Calculated properties

[PBEsol] ScPb2BiO6 in Amm2: formation energy = -1.7 eV per atom
[PW91] TiTa2Si6 in C222: density of states within about 0.2 eV of the Fermi level = 0.236 states/eV per atom
[LDA] GaBN2 in P-62m, at p = 1 GPa: volume = 11 Å³ per atom
[r2SCAN] CdInAlO4 in R3m, +1.6% biaxial strain in the (11-20) plane (remark: doubtful): hole mass (harmonic mean over directions) = 2.620 m_e
[HSEsol] monoclinic nickel diphosphide in C2/c, ε_biax = +1.6% in the (100) plane, all other strains zero (remark: doubtful: the k-points may have missed a band edge, or a crossing of bands): computed smallest direct gap = 1.407 eV [observed: unstrained NiP2 (C2/c): optical gap 0.73 eV (298 K)]
[PBE] BaSrNb2O6 in P4/mmm, +1% isotropic strain within the (100) plane (remark: doubtful): energy relative to the unstrained cell = 3.075 meV/atom
[PBEsol] PbGe4Se3Te2 in R3m: formation energy = -0.2 eV per atom
[PBEsol] PbSnTi2O6 in P4/mmm: computed band gap = 1.0 eV
[r2SCAN] α-silicon nitride, +0.5% isotropic strain within the (11-20) plane: mean electron effective mass = 0.69 electron masses [observed: Si3N4 (amorphous): electron mass 0.5 m_e (film, approximate value)]
[rigid-ion Morse (force field)] α-chromic oxide, -0.75% uniaxial strain parallel to [0001]: volume = 10 Å³ per atom [observed: unstrained Cr2O3 (R-3c): volume 9.64 Å³/atom (diffraction)]
[PBE] ordered AlP0.375As0.625 in Cm, 33% unlike-species pairs, Cm ordering: energy relative to the Cm order with 46% unlike pairs = -0.026 meV/atom
[LDA] FeB-type titanium monoboride, applied [100]–[001] shear of +4.5%: density of states within about 0.2 eV of the Fermi level = 0.520 states/eV per atom
[PBEsol+D3(BJ)] cesium silver antimony chloride double perovskite in Fm-3m, +2% isotropic strain within the (110) plane: hole mass (harmonic mean over directions) = 0.337 m_e, energy relative to the unstrained cell = 2.857 meV/atom, mean in-plane stress, positive in tension = 0.921 GPa
[PBEsol] RbAuSe in Cmcm, +1.5% isotropic strain within the (001) plane: mean electronic relative permittivity = 4.800, long-wavelength refractive index (mean over directions) = 2.191
[PET-MAD-S 1.6 (machine-learned potential)] RuCuAl2 in Cmmm: shear modulus (Hill average) = 99.81 GPa, Young's modulus (Hill average) = 247.4 GPa, Poisson's ratio (Hill average) = 0.239, longitudinal speed of sound in a polycrystal = 6.470 km/s, transverse speed of sound in a polycrystal = 3.787 km/s, elastic Debye temperature = 531.1 K
[PBE] Cu3CdGe4O8 in Pm: density of states within about 0.4 eV of the Fermi level = 0.464 states/eV per atom